Calculated properties

Compound & Space group & Case & experiment & Theory & Remark & Result \\
\hline
InSc$_6$N$_7$ & #12 & +4.5% shear strain between [010] and [100] & - & PBE & - & strain-induced change in total energy 11.52 meV atom⁻¹; τ$_{shear}$ 7.006 GPa \\
PbPdAg$_2$O$_4$ & #119 & at 1.5 GPa & - & PBEsol & - & electronic density of states near the Fermi level (within about 0.2 eV) 0.439 states/eV per atom \\
YSc2GaN4 & C2/m & - & - & MACE-MPA-0 (machine-learned potential) & - & average volume per atom 12.2 A^3/atom \\
WO$_3$ & #63 & -1% uniaxial strain along [100] & - & MACE-MPA-0 (machine-learned potential) & without LO-TO splitting & top zone-centre optical mode 865 cm^-1 \\
In$_2$Sc$_3$N$_5$ & #71 & - & - & LDA & - & average electron effective mass 0.28 m_e \\
Ni2Ag3Cu2Ga & Pmmm & - & - & PET-OMat-S (machine-learned potential) & - & ΔH$_f$ 0.04 eV atom⁻¹ \\
Zr$_3$CaBa$_2$O$_9$ & #65 & - & - & PBEsol & - & average electron effective mass 0.50 m_e \\
HfC & P63/mmc & - & HfC (NaCl-type, Fm-3m): formation enthalpy = -208 kJ/mol & PBEsol & doubtful: it includes the strain energy of another functional's geometry & ΔH$_f$ -0.67 eV atom⁻¹ \\
GaInSe$_2$ & #160 & +2% biaxial strain in the (0001) plane & - & LDA & - & strain-induced change in total energy 5.997 meV atom⁻¹; mean biaxial stress (tension positive) 1.797 GPa \\
AgLi$_3$ & #225 & - & - & MACE-MPA-0 (machine-learned potential) & - & softest optical mode frequency at q = 0 (negative if unstable) 150.4 cm^-1 \\
In$_4$Te$_2$SeS & #156 & -1% uniaxial strain along [11-20] & - & PBE+D3 & - & average volume per atom 32.4 A^3/atom \\
V$_2$MnAg$_2$F$_{14}$ & #12 & - & - & PBE+U & - & cell parameter a 8.916 Å; cell parameter along the b axis 6.550 Å; unit-cell parameter c 9.094 Å; β (conventional cell) 90.70 deg \\
HfSeTe & #10 & +2.4% uniaxial strain along [100] & - & PBE+D3(BJ) & - & average volume per atom 27.2 A^3/atom \\
Nb$_2$AsP & #8 & - & - & PBEsol & - & ΔH$_f$ -0.93 eV atom⁻¹ \\
PbGeSSe & #26 & -1.5% biaxial strain in the (010) plane & - & PET-OMAD-S (machine-learned potential) & - & average volume per atom 23.4 A^3/atom \\
MoReO$_5$ & #9 & +2% biaxial strain in the (100) plane, other dimensions held & - & MACE-MPA-0 (machine-learned potential) & - & strain-induced change in total energy 7.889 meV atom⁻¹; mean biaxial stress (tension positive) 4.870 GPa \\
Ge$_3$Si$_3$N$_8$ & #5 & - & - & LDA & - & average electron effective mass 0.39 m_e \\
PbZrO3 & Amm2 & +1.6% biaxial strain in the (001) plane & PbZrO3 (Amm2): a = 4.134, b = 5.89, c = 5.897 Å (diffraction, on the paper's own axes); unstrained PbZrO3 (Pbam): density = 8.3 g/cm³ & r2SCAN & - & cell parameter a 4.204 Å; cell parameter along the b axis 5.990 Å; unit-cell parameter c 5.936 Å; volumetric mass density 7.697 g/cc; ⟨d$_{NN}$⟩ 2.111 Å; shortest Zr–X distance (X in the first shell) 2.030 Å \\
SbO2 & Pna21 & - & band gap = 3.26 eV (powder, UV-vis absorption at room temperature) & HSEsol & - & calculated band gap 3.08 eV \\
Al$_8$Fe$_4$Th & #139 & +0.75% uniaxial strain along [110] & - & PBEsol & - & net spin moment 0.39 μB per atom \\
AuZn3 & R-3m & - & - & PET-OMAD-S (machine-learned potential) & - & elastic constant C$_{44}$ 15.33 GPa; Voigt-Reuss-Hill Poisson ratio ν$_{VRH}$ 0.426 \\
ZrSeTe & #156 & - & - & PBE+D3(BJ) & - & volumetric mass density 6.218 g/cc; ⟨d$_{NN}$⟩ 2.750 Å; cell parameter a 3.809 Å; unit-cell parameter c 18.99 Å; average Zr-site bond length (6 nearest neighbors) 2.789 Å \\
ZrSSe & - & atomically thin sheet & - & PBEsol & - & EA 5.38 eV \\
defect chalcopyrite Ga$_2$HgSe$_4$ & #82 & - & - & PBE+U & - & hole conductivity effective mass (directional harmonic mean) 0.247 m_e \\